DFT results

We ran r2SCAN+rVV10 on tetragonal PbTiO3 (P4mm) and found that its average volume per atom is 12.6 Å^3/atom. In the lab, it shows a volume of 12.67 Å³/atom (158 K, diffraction). When CsLiS (P63/mmc) is calculated with r2SCANh, the formation enthalpy is -1.34 eV atom⁻¹. When Cl2O (I41/amd) is calculated with rev-vdW-DF2, the formation enthalpy is 0.07 eV atom⁻¹. When BaCu$_{2}$F$_{8}$ (No. 97) is calculated with DD-r2SCANH with spin-orbit coupling, the lowest direct band-to-band transition energy minus band gap in DD-r2SCANH is 0.04 eV. When PrOI (praseodymium oxyiodide) (No. 129) is calculated with optB86b-vdW, the formation enthalpy is -2.78 eV atom⁻¹. When Ca$_{2}$Mn$_{5}$Sn$_{3}$ (No. 139) is calculated with DFT (r2SCAN), the ρ is 5.42 g/cm^3, the cohesion energy is 3.32 eV atom⁻¹ and the electronic DOS g(E$_{F}$) is 0.546 per eV per atom. We ran r2SCAN+rVV10 on Pa$_{3}$VSb$_{5}$ (No. 193) and found that its ρ is 10.02 g/cm^3, its energy above the lowest-energy combination of other phases is -20 meV/atom, its cohesion energy is 5.00 eV atom⁻¹ and its electronic DOS g(E$_{F}$) is 0.47 per eV per atom. When KAgNi2F6 (P4/mmm) is calculated with r2SCAN+U, the average volume per atom is 12.6 Å^3/atom. We ran DFT (PBE) on LaMn$_{2}$Al$_{2}$B (No. 123) and found that its bulk elastic modulus is 109 GPa. We ran r2SCAN+rVV10 on CuAuI$_{2}$ (No. 12) and found that its calculated VBM–CBM gap is 1.43 eV. We ran DFT (r2SCAN) on ReTeS (No. 216) and found that its shear modulus G is 49 GPa and its Young's modulus (Y) is 121 GPa. We ran DFT (r2SCAN) on Ti$_{5}$Ni$_{7}$Rh$_{2}$In$_{5}$ (No. 5) (no spin) and found that its ρ is 8.39 g/cm^3, its cohesion energy is 4.58 eV atom⁻¹ and its electronic DOS g(E$_{F}$) is 0.74 per eV per atom. We ran DFT (PBE) on Mn$_{4}$O$_{3}$S (No. 23) and found that its ρ is 4.42 g/cm^3, its energy above the lowest-energy combination of other phases is 24 meV/atom and its cohesion energy is 4.69 eV atom⁻¹. We ran DFT (r2SCAN) on HfPdAl (No. 194) and found that its formation enthalpy is -0.69 eV atom⁻¹. When TaNbO5 (P-6m2) is calculated with DFT (PBE), the average volume per atom is 21.1 Å^3/atom. When 1T-tantalum ditelluride (No. 164) is calculated with r2SCAN+rVV10, the calculated VBM–CBM gap is 0.00 eV. Measurements on TaTe2 (C2/m) find a band gap of 0 eV (metallic, no gap). When Ba$_{2}$CeTaO$_{6}$ (No. 12) is calculated with DFT (r2SCAN), the average volume per atom is 16.0 Å^3/atom. When TlI (Fm-3m) is calculated with r2SCAN+rVV10, the shear modulus G is 7 GPa and the Young's modulus (Y) is 18 GPa. We ran r2SCAN+rVV10 on mitrofanovite Pt$_{3}$Te$_{4}$ and found that its formation enthalpy is -0.41 eV atom⁻¹. When AcFeO$_{3}$ (No. 167) is calculated with r2SCAN+U, the average volume per atom is 12.7 Å^3/atom. We ran hybrid DFT (HSE06) on PtBr$_{4}$ (platinum tetrabromide) (No. 13) and found that its calculated smallest direct band-gap energy E$_{g}$,dir is 1.93 eV. When K2AgCuF6 (C2/m) is calculated with DFT (r2SCAN), the ρ is 4.15 g/cm^3, the energy above the lowest-energy combination of other phases is -26 meV/atom and the cohesion energy is 3.62 eV atom⁻¹. When CoMn2O4 (Cmcm) is calculated with r2SCAN+U, the formation enthalpy is -1.71 eV atom⁻¹. We ran r2SCAN+rVV10 on K$_{4}$Ra$_{2}$SnAs$_{4}$ (No. 173) and found that its calculated smallest direct band-gap energy E$_{g}$,dir is 0.73 eV.